Calculated properties

Formula	Symmetry	Case	experiment	Method	Remark	Result
3R-copper indium oxide	-	uniaxial strain ∥ [11-20]: +1.5%, transverse dimensions constant	-	HISS	-	calculated smallest direct gap 3.614 eV; energy relative to the unstrained cell 1.974 meV/atom; uniaxial stress, positive in tension 3.076 GPa
GaAl2N3	Imm2	-	GaAl2N3 (alloy, P63mc): band gap = 4.87 eV (film, optical transmittance and reflectance)	r²SCAN	-	calculated smallest direct gap 3.825 eV
Cu2CdGeS4	I-42m	-	Cu2CdGeS4 (orthorhombic, Pmn21): band gap = 2.05 eV	PBE0	-	calculated smallest direct gap 2.290 eV
CoNbSi	F-43m, No. 216	-	-	DD-RSH-CAM	-	calculated smallest direct gap 1.526 eV
S12TeY6	R-3, No. 148	-	-	HSE	-	calculated smallest direct gap 0.332 eV
BaLaAuTe3	Cmcm	-	-	HSEsol	-	calculated smallest direct gap 1.632 eV
N2NbY	P6_3/mmc, No. 194	(0001) in-plane biaxial strain of +4.5%	-	TPSS	-	calculated smallest direct gap 0.474 eV
MgN4Sc2Sn	I-42m, No. 121	-	-	r²SCAN	-	calculated smallest direct gap 2.973 eV
CaN4Si2Zn	I-4, No. 82	-	-	evGW@r²SCAN	-	calculated smallest direct gap 5.076 eV
MgY2HfO6	R-3	-	-	GGA-PBEsol	-	calculated smallest direct gap 4.510 eV
CaF6Pd	Fm-3m, No. 225	(111) in-plane biaxial strain of +2%	-	HSE	-	calculated smallest direct gap 4.312 eV
BrCl (bromine monochloride)	Cmcm, No. 63	(100) in-plane biaxial strain of -1%	-	LDA (VWN)	-	calculated smallest direct gap 1.937 eV
ScAl3N4	P3m1	-	-	HSE	-	calculated smallest direct gap 4.232 eV
CdH5Rb3	I4/mcm, No. 140	-	-	PBEsol+SOC	-	calculated smallest direct gap 3.045 eV
SiS2	Pnnm	-	-	GGA-PBEsol	-	calculated smallest direct gap 0.893 eV
Ga4AlP3As2	R3m	-	-	LDA	-	calculated smallest direct gap 1.210 eV
CsI3Rb2	P-3m1, No. 164	-	-	GGA-PBEsol	-	calculated smallest direct gap 3.804 eV
Cs4Pt2S2SeTe	Cm, No. 8	under 4 GPa pressure	-	r²SCAN	-	calculated smallest direct gap 1.527 eV
tetradymite (Bi2Te2S)	R-3m	+3.38% shear strain between [1-100] and [0001]	unstrained Bi2Te2S (R-3m): band gap = 0.22 eV (polycrystal, from the Seebeck coefficient against temperature)	GW (G₀W₀@HSE06)	-	calculated smallest direct gap 0.815 eV
GaBr2I	C2/m	-	-	B3LYP	-	calculated smallest direct gap 4.160 eV
In4SSe2Te	Cm, No. 8	(100) in-plane biaxial strain of -4.5%	-	rVV10	-	calculated smallest direct gap 0.574 eV
wurtzite gallium phosphide	-	+1.5% (11-20) biaxial strain, out-of-plane dimension fixed	GaP (P63mc): band gap = 2.19 eV (nanostructure, film, 10 K, photoluminescence excitation)	r²SCAN+D3(BJ)-ATM	-	calculated smallest direct gap 1.671 eV
Cs2RbSbF6	Fm-3m	-	-	HSE12s+SOC	-	calculated smallest direct gap 5.249 eV
ZrCoBi	F-43m	-2% uniaxial strain along [110]	-	TASK	-	calculated smallest direct gap 2.058 eV
CuLaS3Sn	P2_1/m, No. 11	(001) in-plane biaxial strain of +2%	-	HSE	-	calculated smallest direct gap 2.317 eV
K3RbF4	Cmmm	-	-	DD-RSH-CAM	-	calculated smallest direct gap 12.53 eV
Ba3TiSe5	I4/mcm	-	-	M06-2X	-	calculated smallest direct gap 3.865 eV
Hg3SeTe5Zn3	P3m1, No. 156	-	-	r²SCAN	doubtful: the gap is so narrow that the bands may be crossed or inverted	calculated smallest direct gap 0.029 eV
GaBP2	P3m1	-1% uniaxial strain along [1-100]	-	M06-SX	-	calculated smallest direct gap 1.888 eV
polar orthorhombic zirconia	-	-	ZrO2 (monoclinic, P21/c): smallest direct gap = 5.3 eV (electron energy loss spectroscopy)	SCAN	-	calculated smallest direct gap 4.502 eV
MgZnSe2	P-4m2	at 2 GPa	-	HSE	-	calculated smallest direct gap 3.028 eV
Ge3Si	R3m, No. 160	+2% (0001) biaxial strain, out-of-plane dimension fixed	-	HSE	-	calculated smallest direct gap 0.691 eV; energy relative to the unstrained cell 10.74 meV/atom; mean in-plane stress, positive in tension 3.851 GPa